Computed values

HSEsol gives cubic ordered Cd$_{0.75}$Zn$_{0.25}$Se (space group P$\bar{4}$3m, cubic) a theoretical minimum direct band gap of 1.59 eV, a bandgap calculated with spin–orbit coupling (SOC) of 1.45 eV, a calculated density of 5.64 g cm⁻³ and an E$_{hull}$ (compound itself excluded from the hull) of 8 meV/atom. hybrid DFT (HSE06) gives ThSiO4 (space group I41/amd) a theoretical minimum direct band gap of 7.00 eV and a bandgap calculated with spin–orbit coupling (SOC) of 6.92 eV. hybrid DFT (HSE06) gives monoclinic GdTa$_4$O$_{12}$ (space group Pm, monoclinic) a theoretical minimum direct band gap of 1.57 eV. hybrid DFT (HSE06) predicts that CdI2-type stannic selenide has a theoretical minimum direct band gap of 1.85 eV. Experiment gives it a smallest direct gap of 1.62 eV (CdI2 type, single crystal, 300 K, forbidden direct transitions, optical absorption edge). hybrid DFT (HSE06) gives orthorhombic InAl$_2$N$_3$ (space group Cmc2$_1$, orthorhombic) a theoretical minimum direct band gap of 3.51 eV and a bandgap calculated with spin–orbit coupling (SOC) of 3.50 eV. hybrid DFT (HSE06) predicts that trigonal Zn$_4$Ta$_2$O$_9$ (space group P$\bar{3}$c1, trigonal) has a theoretical minimum direct band gap of 4.90 eV, a calculated density of 7.73 g cm⁻³ and an E$_{hull}$ (compound itself excluded from the hull) of 49 meV/atom. hybrid DFT (HSE06) gives tetragonal ordered ZnSe$_{0.25}$S$_{0.75}$ (space group I$\bar{4}$2m, tetragonal) a theoretical minimum direct band gap of 3.09 eV. hybrid DFT (HSE06) predicts that monoclinic BaW$_2$O$_4$(PO$_4$)$_2$ (space group P2$_1$/c, monoclinic) has a theoretical minimum direct band gap of 5.39 eV and a bandgap calculated with spin–orbit coupling (SOC) of 5.28 eV. hybrid DFT (HSE06) gives SnCaN₂ (space group Pna2₁) a theoretical minimum direct band gap of 2.47 eV. In experiments on SnCaN2 (R-3m), the band gap is 2.3 eV (UV-vis diffuse reflectance). hybrid DFT (HSE06) gives trigonal HfZr$_2$Se$_6$ (space group P$\bar{3}$m1, trigonal) a theoretical minimum direct band gap of 1.78 eV. hybrid DFT (HSE06) predicts that orthorhombic BeIn$_2$O$_4$ (space group Pnma, orthorhombic) has a theoretical minimum direct band gap of 3.38 eV. hybrid DFT (HSE06) predicts that orthorhombic Y$_2$Ti$_3$O$_9$ (space group Pnma, orthorhombic) has a theoretical minimum direct band gap of 3.93 eV. r²SCAN+U gives Sr3Mo2O7 (space group C2/c) a theoretical minimum direct band gap of 1.30 eV and a bandgap calculated with spin–orbit coupling (SOC) of 1.26 eV. hybrid DFT (HSE06) predicts that BaMo2O4(PO4)2 (space group P21/c) has a theoretical minimum direct band gap of 4.55 eV. HSE06+D3 predicts that orthorhombic CsLi$_2$BS$_3$ (space group Pnma, orthorhombic) has a theoretical minimum direct band gap of 4.20 eV, a calculated density of 2.79 g cm⁻³ and an E$_{hull}$ (compound itself excluded from the hull) of -1 meV/atom. hybrid DFT (HSE06) predicts that orthorhombic ThRu$_2$P$_2$ (space group Pnma, orthorhombic) has a theoretical minimum direct band gap of 0.67 eV.